Simulation summary

Al7As2Sb5 (space group R3m) / HSE06 hybrid DFT / a-axis lattice constant 4.268 Å / c-axis length 73.18 Å / calculated density 4.089 g/cc / mean nearest-neighbour (NN) spacing 2.579 Å / shortest As–neighbor distance in the first coordination shell 2.470 Å / longest As–X distance (X = first-shell neighbor) 2.567 Å
monoclinic HfTeSe (space group C2/m, No. 12), biaxially strained by -0.75% in the (100) plane / r2SCAN+D3(BJ) / a-axis lattice constant 14.52 Å / cell parameter along the b axis 3.842 Å / c-axis length 6.632 Å / calculated density 7.622 g/cc / mean nearest-neighbour (NN) spacing 2.730 Å / shortest Te–neighbor distance in the first coordination shell 2.882 Å
tetragonal ordered Al<sub>0.5</sub>In<sub>0.5</sub>O (space group I4mm, No. 107) / r2SCAN meta-GGA / a-axis lattice constant 3.633 Å / c-axis length 9.090 Å / calculated density 4.811 g/cc / mean nearest-neighbour (NN) spacing 1.980 Å / shortest Al–neighbor distance in the first coordination shell 1.898 Å / longest Al–X distance (X = first-shell neighbor) 1.898 Å
Sr2ZrMnO6 (space group Fm-3m) / HSE06 hybrid DFT (remark: not the ground state) / a-axis lattice constant 7.891 Å / calculated density 5.642 g/cc / mean nearest-neighbour (NN) spacing 2.085 Å; vs observed: a = 7.84 Å (polycrystal, X-ray diffraction)
hexagonal Hf<sub>2</sub>TiMnAl<sub>3</sub> (space group P6mm, No. 183), -2% strain applied along the [11-20] axis / r2SCAN meta-GGA (remark: doubtful) / a-axis lattice constant 5.213 Å / c-axis length 5.143 Å / calculated density 7.513 g/cc / mean nearest-neighbour (NN) spacing 2.656 Å / shortest Hf–neighbor distance in the first coordination shell 2.962 Å / longest Hf–X distance (X = first-shell neighbor) 3.309 Å
tetragonal ZrGaAl<sub>2</sub> (space group I4/mmm, No. 139), under an applied pressure of 5 GPa / r2SCAN meta-GGA / a-axis lattice constant 3.861 Å / c-axis length 8.983 Å / calculated density 5.330 g/cc / mean nearest-neighbour (NN) spacing 2.730 Å / shortest Ga–neighbor distance in the first coordination shell 2.730 Å / longest Ga–X distance (X = first-shell neighbor) 2.961 Å
tetragonal TiPd<sub>6</sub>In (space group P4/mmm, No. 123) / r2SCAN meta-GGA / a-axis lattice constant 3.946 Å / c-axis length 7.892 Å / calculated density 10.82 g/cc / mean nearest-neighbour (NN) spacing 2.745 Å
cubic ordered Ge<sub>2.5</sub>Si<sub>0.5</sub>N<sub>4</sub> (space group F-43m, No. 216), biaxially strained by +1.5% in the (111) plane / r2SCAN meta-GGA / a-axis lattice constant 8.206 Å / calculated density 6.051 g/cc / mean nearest-neighbour (NN) spacing 1.894 Å / shortest N–neighbor distance in the first coordination shell 1.810 Å / longest N–X distance (X = first-shell neighbor) 2.024 Å / ε<sub>⊥</sub> (normal to the (111) plane) -0.432 %
rhombohedral TlAsTe<sub>2</sub> (space group R3m, No. 160) / HSE06 hybrid DFT / a-axis lattice constant 4.186 Å / c-axis length 24.50 Å / calculated density 7.163 g/cc / mean nearest-neighbour (NN) spacing 2.999 Å
cubic Ar (space group Pm-3n, No. 223) / HSE06+D3 (remark: doubtful: two programs disagree under rVV10) / a-axis lattice constant 7.127 Å / mean nearest-neighbour (NN) spacing 3.669 Å / shortest Ar–neighbor distance in the first coordination shell 3.564 Å / longest Ar–X distance (X = first-shell neighbor) 4.365 Å
trigonal InGa<sub>5</sub>P<sub>3</sub>Sb<sub>3</sub> (space group P3m1, No. 156), biaxially strained by -2% in the (11-20) plane / r2SCAN meta-GGA / a-axis lattice constant 4.079 Å / c-axis length 20.21 Å / calculated density 5.170 g/cc / mean nearest-neighbour (NN) spacing 2.459 Å / shortest Ga–neighbor distance in the first coordination shell 2.343 Å / longest Ga–X distance (X = first-shell neighbor) 2.622 Å
LaLu3S4F4 (space group Imm2) / r2SCAN meta-GGA / a-axis lattice constant 3.936 Å / cell parameter along the b axis 15.16 Å / c-axis length 6.807 Å / calculated density 7.100 g/cc / mean nearest-neighbour (NN) spacing 2.445 Å
β-TaNO (space group P2<sub>1</sub>/c, No. 14), biaxially strained by -2% in the (001) plane / r2SCAN meta-GGA / a-axis lattice constant 4.871 Å / cell parameter along the b axis 4.934 Å / c-axis length 5.252 Å / calculated density 11.23 g/cc / mean nearest-neighbour (NN) spacing 1.992 Å / shortest Ta–neighbor distance in the first coordination shell 1.974 Å; vs observed: TaNO (baddeleyite (monoclinic), P21/c): a = 4.967, b = 5.035, c = 5.183 Å (300 K, powder XRD, on the paper's own axes)
tetragonal CaRu<sub>2</sub>GeAs (space group I4mm, No. 107) / r2SCAN meta-GGA / a-axis lattice constant 4.218 Å / c-axis length 10.10 Å / calculated density 7.203 g/cc / mean nearest-neighbour (NN) spacing 2.585 Å / average nearest-neighbor distance around As (CN = 5) 2.466 Å
FeSi-type RuSi (space group P2<sub>1</sub>3, No. 198), biaxially strained by -3% in the (111) plane / r2SCAN meta-GGA / a-axis lattice constant 4.648 Å / calculated density 8.559 g/cc / mean nearest-neighbour (NN) spacing 2.361 Å / shortest Si–neighbor distance in the first coordination shell 2.349 Å / longest Si–X distance (X = first-shell neighbor) 2.971 Å / ε<sub>⊥</sub> (normal to the (111) plane) 2.048 %; vs observed: unstrained RuSi (cubic, T^4, P213): a = 4.7 Å, density = 8.3 g/cm³
Ga2AlBP4 (space group Amm2), -3% uniaxial strain along [010] / r2SCAN meta-GGA / a-axis lattice constant 3.704 Å / cell parameter along the b axis 7.218 Å / c-axis length 10.64 Å / calculated density 3.514 g/cc / mean nearest-neighbour (NN) spacing 2.165 Å / shortest Ga–neighbor distance in the first coordination shell 2.264 Å
tetragonal MnFeS<sub>2</sub> (space group P-4m2, No. 115) / rVV10 (remark: doubtful) / a-axis lattice constant 3.758 Å / c-axis length 5.095 Å / calculated density 4.036 g/cc / mean nearest-neighbour (NN) spacing 2.277 Å
rhombohedral As<sub>2</sub>SSe<sub>2</sub> (space group R-3m, No. 166), biaxially strained by +3% in the (0001) plane / r2SCAN+D3(BJ) / a-axis lattice constant 3.821 Å / c-axis length 26.95 Å / calculated density 4.970 g/cc / mean nearest-neighbour (NN) spacing 2.650 Å / shortest Se–neighbor distance in the first coordination shell 2.632 Å / longest Se–X distance (X = first-shell neighbor) 2.632 Å
monoclinic Mo<sub>3</sub>S<sub>2</sub>SeTe<sub>3</sub> (space group Cm, No. 8), under an applied pressure of 6 GPa / r2SCAN+D3(BJ) / a-axis lattice constant 12.73 Å / cell parameter along the b axis 3.320 Å / c-axis length 10.23 Å / calculated density 7.526 g/cc / mean nearest-neighbour (NN) spacing 2.493 Å / shortest Mo–neighbor distance in the first coordination shell 2.368 Å
trigonal Mg<sub>2</sub>Al<sub>2</sub>S<sub>3</sub>Te<sub>2</sub> (space group P-3m1, No. 164) / HSE06+D3 / a-axis lattice constant 3.929 Å / c-axis length 16.12 Å / calculated density 3.498 g/cc / mean nearest-neighbour (NN) spacing 2.419 Å / shortest Al–neighbor distance in the first coordination shell 2.163 Å / longest Al–X distance (X = first-shell neighbor) 2.163 Å
monoclinic InAl<sub>3</sub>SbAs<sub>3</sub> (space group Pm, No. 6) / r2SCAN meta-GGA / a-axis lattice constant 6.867 Å / cell parameter along the b axis 4.160 Å / c-axis length 7.211 Å / calculated density 4.371 g/cc / mean nearest-neighbour (NN) spacing 2.502 Å / angle β between the conventional lattice vectors a and c 90.01 degrees
monoclinic LaNbS<sub>4</sub> (space group P2/c, No. 13) / HSE06 hybrid DFT / a-axis lattice constant 6.424 Å / cell parameter along the b axis 6.759 Å / c-axis length 6.664 Å / calculated density 4.250 g/cc / mean nearest-neighbour (NN) spacing 2.467 Å / angle β between the conventional lattice vectors a and c 103.5 degrees
TiGaSi (space group Cmcm), +0.8% uniaxial strain along [010] / r2SCAN meta-GGA / a-axis lattice constant 3.637 Å / cell parameter along the b axis 13.70 Å / c-axis length 3.616 Å / calculated density 5.370 g/cc / mean nearest-neighbour (NN) spacing 2.543 Å / shortest Si–neighbor distance in the first coordination shell 2.465 Å
orthorhombic InGeGaTe<sub>3</sub> (space group Fmm2, No. 42) / DFT (PBEsol) / a-axis lattice constant 5.925 Å / cell parameter along the b axis 5.950 Å / c-axis length 18.12 Å / calculated density 6.653 g/cc / mean nearest-neighbour (NN) spacing 2.917 Å / average nearest-neighbor distance around Te (CN = 5) 2.961 Å